Computed values

Compound	Symmetry	System	Functional	Remark	Result	experiment
tetrataenite (NiFe)	-	-	PBEsol	-	atomic volume 10.7 Å3/atom	volume = 11.49 Å³/atom (diffraction)
titanium niobium nitride Ti3Nb2N5	Immm, #71	+2% (001) biaxial strain	r2SCAN	-	atomic volume 10.3 Å3/atom	-
AlBN2	P-4m2, #115	+1% (110) biaxial strain	RPBE+D3	-	hole effective mass m_h* harmonically averaged over directions 0.712 m_0	-
GeSSe	-	ultrathin sheet	PBE	-	wavenumber of the lowest-lying optical phonon at the Brillouin zone centre (negative if imaginary) 121.4 cm^-1	-
GaS	-	sheet, on the lattice of GaSe	LDA	-	effective mass of electrons 0.18 m_0	-
scandium titanium bismuth oxide Sc2TiBiO6	R3, #146	(11-20) biaxial strain, ε_∥ = +2.4%, ε_⊥ = 0	MACE-MPA-0 (machine-learned potential)	-	ΔE vs. the undeformed cell 12.87 meV/atom; average in-plane normal stress (+ tensile, − compressive) 6.417 GPa	-
In2Ga3AlN6	Cm	+3% biaxial strain in the (001) plane	GFN1-xTB (tight binding)	-	atomic volume 14.6 Å3/atom	-
Zn4TeSSe2	P3m1, #156	-2% (0001) biaxial strain	LDA	-	ΔE vs. the undeformed cell 8.629 meV/atom; average in-plane normal stress (+ tensile, − compressive) -2.972 GPa	-
WMoS4	-	sheet, +1% biaxial strain in its plane	PBEsol	-	ΔE vs. the undeformed cell 2.848 meV/atom; avg. in-plane σ_2D (tension > 0) 1.725 N/m	-
HfSnSSe3	P3m1, #156	+1% (0001) biaxial strain	LDA	-	hole effective mass m_h* harmonically averaged over directions 0.279 m_0	-
cesium copper chloride CsCuCl2	Cmcm, #63	-	PET-OMat-S (machine-learned potential)	without LO-TO splitting	highest-frequency Γ mode without LO–TO splitting 252 cm^-1	-
gadolinium orthoferrite	Pm-3m, #221	at 20 GPa	PBEsol	-	mean density of states in a window of roughly ±0.2 eV centred on E_F 0.549 states/eV per atom; spin polarization near E_F -70.28 %; maximum site-projected spin moment 6.724 μB	-
hexagonal La2O3	P-3m1	-1.6% biaxial strain in the (0001) plane	PBEsol	-	atomic volume 15.8 Å3/atom	unstrained La2O3 (Ia-3): volume = 18.62 Å³/atom (diffraction)
intermetallic CaMn2Pb2	I4/mmm, #139	moments aligned ferromagnetically	PBE	-	magnetic moment per atom 1.47 μ_B/atom	-
LiMn5O8	R3m	-	PBE+U	-	lattice parameter a 6.003 angstrom; cell parameter along the c axis 15.03 angstrom	-
lithium indium aluminum sulfide Li2InAlS4	I-4, #82	-	PBEsol	-	atomic volume 20.9 Å3/atom	-
beta-silicon nitride	-	initialized in the P63 phase	SevenNet-l3i5 (machine-learned potential)	-	total energy with respect to the P63/m structure 0.00 meV/atom	-
titanium cobalt nickel silicide Ti3CoNi4Si4	Pm, #6	-	PET-OMat-S (machine-learned potential)	-	atomic volume 12.7 Å3/atom	-
iron nickel boride FeNiB2	Pmn21, #31	-	rev-vdW-DF2	doubtful	mean density of states in a window of roughly ±0.2 eV centred on E_F 0.252 states/eV per atom	-
iron cobalt nickel boride Fe2CoNiB2	Fmm2, #42	-	r²SCAN+rVV10	-	magnetic moment per atom 1.04 μ_B/atom	-
face-centered cubic ruthenium	-	-	PBEsol	-	atomic volume 13.4 Å3/atom	Ru (P63/mmc): volume = 13.55 Å³/atom (diffraction)
intermetallic NiCuAl4	P4/mmm, #123	-	MACE-MPA-0 (machine-learned potential)	without LO-TO splitting	highest-frequency Γ mode without LO–TO splitting 361 cm^-1	-
gold aluminum sulfide AuAlS2	P4/mmm, #123	-	r²SCAN+rVV10	-	mean density of states in a window of roughly ±0.4 eV centred on E_F 0.301 states/eV per atom	-
ZrNbCSi	R3m, #160	-	vdW-DF2	doubtful: it includes the strain energy of another functional's geometry	formation enthalpy -0.40 eV/atom	-
Sc2InN3	P-3m1	+1% biaxial strain in the (0001) plane	HSEsol	-	calculated direct gap E_g,dir 3.381 eV	-
tungsten molybdenum telluride W3MoTe8	Pmm2, #25	(010) biaxial strain, ε_∥ = +3%, ε_⊥ = 0	rev-vdW-DF2	-	hole effective mass m_h* harmonically averaged over directions 1.174 m_0; ΔE vs. the undeformed cell 21.03 meV/atom; average in-plane normal stress (+ tensile, − compressive) 4.215 GPa	-
intermetallic Lu2CoGa8	P4/mmm, #123	-	r2SCAN	-	mean density of states in a window of roughly ±0.4 eV centred on E_F 0.315 states/eV per atom	-
lanthanum cobalt arsenide LaCo2As2	I4/mmm, #139	-	LDA	-	magnetic moment per atom 0.33 μ_B/atom	net moment = 0.176 μB/atom (with 1.98 Co atoms per formula unit, at 10 K, from the magnetisation in a field, on a polycrystal)
ZnAl2CGe	P3m1	at 4 GPa	PBE	doubtful	lattice parameter a 3.349 angstrom; cell parameter along the c axis 8.037 angstrom; mass density 4.339 g cm⁻³; average nearest-neighbour interatomic distance 2.238 angstrom; minimum distance from Ge to its nearest neighbors 2.648 angstrom; longest Ge bond length in the first coordination shell 2.677 angstrom	-
B2 AgMg	Pm-3m	-	PBE	-	compression modulus 64 GPa	bulk modulus = 64.8 GPa (beta', single crystal, 350 K, from single-crystal elastic constants)
SnSiO4	I-4m2, #119	-	PBE	-	compression modulus 160 GPa	-
Al2PSb	R3m, #160	-1.5% (10-10) biaxial strain	HSE06	-	calculated VBM–CBM gap 0.98 eV	-